According to r2SCAN+U+rVV10, NaVWCl6 (space group P312) has a mass density of 3.59 g/cm3 and an energy relative to competing phases of 35 meV per atom.
At the DFT-PBE level, orthorhombic Ti$_3$NbSb$_2$ (space group Immm) shows an enthalpy of formation of -0.45 eV/atom.
At the DFT-PBE level, TaReB3 (space group Cmcm) shows an enthalpy of formation of -0.48 eV/atom.
At the DFT-PBE level, cubic MgF$_2$ (space group Fd$\bar{3}$m) shows a volume of 27.4 A^3/atom. Experimentally, MgF2 (P42/mnm) has a volume of 10.88 Å³/atom (diffraction).